- marcasite FeS2, at a pressure of 8 GPa: GGA-PBEsol (remark: without LO-TO splitting) highest optical phonon frequency at Γ 510 cm⁻¹ [measured: FeS2 (Pnnm) at ambient pressure: highest zone-centre phonon = 455 cm⁻¹ (Raman scattering)]
- Ba2SnS4 in Ama2: HSE electron effective mass 0.48 mₑ